CoAg4Cu3 in P3m1, -1.5% (10-10) biaxial strain
functional: r2SCAN
density of states within about 0.2 eV of the Fermi level: 0.382 states/eV per atom
spin polarisation near the Fermi level: -28.73 %
largest spin moment on one atom: 2.046 μB
energy relative to the unstrained cell: 3.050 meV/atom
mean in-plane stress, positive in tension: -2.497 GPa

RuAl3 in P63/mmc, +1% biaxial strain in the (11-20) plane
functional: r2SCAN
lattice constant a: 4.231 Å
lattice constant c: 8.027 Å
density: 4.898 g/cm³
mean distance to the nearest neighbour: 2.535 Å
shortest distance from Ru to its first shell of neighbours: 2.429 Å
longest distance from Ru to its first shell of neighbours: 2.821 Å

Be2Mg3Se2Te3 in R3m
functional: PBEsol
theoretical smallest direct gap: 1.328 eV

ordered Si0.125Ge0.875N2 in R-3
functional: PBEsol
energy of formation: -0.05 eV per atom

NiAg in Pmma
functional: rSCAN
density of states within about 0.2 eV of the Fermi level: 1.028 states/eV per atom
spin polarisation near the Fermi level: -69.08 %
largest spin moment on one atom: 0.565 μB

YLuTi2O7 in C2
functional: r2SCAN
density: 4.902 g/cm³
mean distance to the nearest neighbour: 1.901 Å
lattice constant a: 6.681 Å
lattice constant b: 9.317 Å
lattice constant c: 5.229 Å
β of the conventional cell: 101.0 °

Tb2O2Te in I4/mmm
functional: PBEsol
lattice constant a: 3.907 Å
lattice constant c: 12.34 Å
density: 8.420 g/cm³
mean distance to the nearest neighbour: 2.473 Å
experiment: a = 3.937, c = 12.451 Å (powder X-ray diffraction)

hexagonal-diamond Ge in P63/mmc
functional: HSE06
theoretical band gap: 0.42 eV

ordered HgSn0.5Si0.5P2 in Aem2
functional: HSE06
theoretical band gap: 0.69 eV

Pb2BiNbO6 in C2/m
functional: HSE06
theoretical band gap: 2.74 eV

MnCoLi2 in P4/mmm
functional: PBEsol
density: 4.382 g/cm³
mean distance to the nearest neighbour: 2.373 Å
lattice constant a: 3.356 Å
lattice constant c: 4.298 Å

Ta3W2Mo3 in Imm2
functional: EAM (force field)
shear modulus (Hill average): 103.9 GPa
Young's modulus (Hill average): 273.2 GPa
Poisson's ratio (Hill average): 0.315
longitudinal speed of sound in a polycrystal: 5.051 km/s
transverse speed of sound in a polycrystal: 2.627 km/s
elastic Debye temperature: 343.6 K

HfPt7 in Fm-3m
functional: GFN1-xTB (tight binding)
shear modulus (Hill average): 14.54 GPa
Young's modulus (Hill average): 42.25 GPa
elastic constant C11: 166.8 GPa
elastic constant C12: 140.4 GPa
elastic constant C44: 15.49 GPa
Poisson's ratio (Hill average): 0.453

Zr5Cu3 in P4/mmm
functional: MACE-MPA-0 (machine-learned potential)
energy of formation: -0.13 eV per atom

C32H34N2O2S2 in P-1, at a pressure of 3 GPa
functional: mTASK
remark: doubtful
mean electron mass: 1.98 electron masses

FeRuPt4Ni4 in P4mm
functional: LDA
theoretical band gap: 0.00 eV

MnFe in Cmmm, +1.2% biaxial strain in the (010) plane
functional: r2SCAN
remark: doubtful: it relaxed to a cell whose proportions differ from the given one's by over 8%
density of states within about 0.2 eV of the Fermi level: 0.717 states/eV per atom
spin polarisation near the Fermi level: -56.83 %
largest spin moment on one atom: 3.669 μB
energy relative to the unstrained cell: 10.47 meV/atom
mean in-plane stress, positive in tension: -2.722 GPa

HfC in Fm-3m, on the lattice of TiC
functional: LDA (VWN)+SOC
density of states within about 0.2 eV of the Fermi level: 0.114 states/eV per atom

Ga5NP2As2 in R3m
functional: PBEsol
volume: 19.3 Å³ per atom

FeIr3 in P63/mmc, fixed MoIr3 cell
functional: PBEsol
net moment: 0.71 μB per atom

ZnIn4P4Te in R3m
functional: HSE06
theoretical band gap: 1.22 eV

In4Ga2N3As3 in P3m1, +2.25% (0001) biaxial strain
functional: WC
density of states within about 0.4 eV of the Fermi level: 0.129 states/eV per atom

BeCuGaS3 in Cc, on the lattice of BeCuGaSe3
functional: PBEsol
remark: doubtful
hole mass (harmonic mean over directions): 0.582 m_e

AlB2-type MgB2 in P6/mmm
functional: LDA
lowest optical phonon at the zone centre (negative if imaginary): 357.9 cm⁻¹

Hf3VCo2Ge3 in Amm2
functional: HSE12s+SOC
density of states within about 0.2 eV of the Fermi level: 0.299 states/eV per atom

WCo5 in P-62m
functional: MACE-MPA-0 (machine-learned potential)
volume: 11.4 Å³ per atom

Au3Ag4Pd2In3 in P3m1
functional: HSE06
theoretical band gap: 0.00 eV

InGaS3 in P61
functional: r2SCAN
theoretical band gap: 2.65 eV
experiment: band gap = 2.73 eV (imaging spectroscopic ellipsometry)

Zn2InSb2 in P-3m1
functional: HSE06
remark: doubtful: it includes the strain energy of another functional's geometry
energy of formation: -0.05 eV per atom

PbWS2Se2 in P-3m1
functional: r²SCAN+rVV10
energy of formation: -0.16 eV per atom

GaAl4P4Bi in R3m
functional: r2SCAN
theoretical band gap: 0.00 eV

Mg3S2Te in P63mc
functional: r2SCAN
density: 2.827 g/cm³
mean distance to the nearest neighbour: 2.498 Å
lattice constant a: 4.200 Å
lattice constant c: 20.35 Å
mean distance from the Mg site to its 4 nearest neighbours: 2.571 Å